DFT results

B1 Ga5 P6 (space group Cm)
functional: DFT (PBEsol)
mass density: 4.097 g/cc
nearest-neighbor distance averaged over all atoms: 2.189 angstrom
unit cell dimension a: 6.462 angstrom
unit cell dimension b: 11.21 angstrom
cell parameter along the c axis: 6.463 angstrom
interaxial angle β in the conventional cell: 109.3 deg

Li3SbO4 (space group I4/mmm)
functional: DFT (PBEsol)
mass density: 4.668 g/cc
nearest-neighbor distance averaged over all atoms: 2.015 angstrom
unit cell dimension a: 4.147 angstrom
cell parameter along the c axis: 8.546 angstrom
average Sb-site bond length (6 nearest neighbors): 2.019 angstrom

B-type yttria
functional: DFT (PBEsol)
mass density: 5.564 g/cc
nearest-neighbor distance averaged over all atoms: 2.221 angstrom
unit cell dimension a: 13.83 angstrom
unit cell dimension b: 3.471 angstrom
cell parameter along the c axis: 8.557 angstrom
interaxial angle β in the conventional cell: 100.2 deg
observed: density 5.41 g/cm³ (monoclinic, theoretical (X-ray) density), a = 13.892, b = 3.494, c = 8.614 Å (synchrotron powder XRD, on the paper's own axes)

Ba1 Hg2 Si2 Te7 (space group Pc)
functional: DFT (PBEsol)
mass density: 6.218 g/cc
nearest-neighbor distance averaged over all atoms: 2.649 angstrom
unit cell dimension a: 8.080 angstrom
unit cell dimension b: 7.059 angstrom
cell parameter along the c axis: 16.02 angstrom
interaxial angle β in the conventional cell: 119.6 deg

Co3 Ni1 Ru1 (space group R3m)
functional: DFT (r2SCAN)
mass density: 9.696 g/cc
nearest-neighbor distance averaged over all atoms: 2.489 angstrom
unit cell dimension a: 2.546 angstrom
cell parameter along the c axis: 30.80 angstrom
average Ru-site bond length (12 nearest neighbors): 2.571 angstrom

spinel cadmium chromium sulfide, +0.5% (001) biaxial strain
functional: DFT (PBE)
mass density: 4.161 g/cc
nearest-neighbor distance averaged over all atoms: 2.436 angstrom
smallest first-neighbour distance of chromium: 2.422 angstrom
largest Cr–ligand distance in the first coordination shell: 2.428 angstrom
lattice strain perpendicular to the (001) planes: -0.610 %
observed: unstrained CdCr2S4 (spinel, Fd-3m): density 4.26 g/cm³ (X-ray)

Co1 Ge1 Pt1 Si1 (space group P4mm)
functional: DFT (PBEsol)
mass density: 10.97 g/cc
nearest-neighbor distance averaged over all atoms: 2.364 angstrom
unit cell dimension a: 3.288 angstrom
cell parameter along the c axis: 4.967 angstrom
average Co-site bond length (6 nearest neighbors): 2.454 angstrom

Ga1 O6 Sc3 (space group R32), R32-type order, 50% pairs of dissimilar atoms
functional: DFT (PBE)
mass density: 4.333 g/cc
nearest-neighbor distance averaged over all atoms: 2.044 angstrom
unit cell dimension a: 5.297 angstrom
cell parameter along the c axis: 28.45 angstrom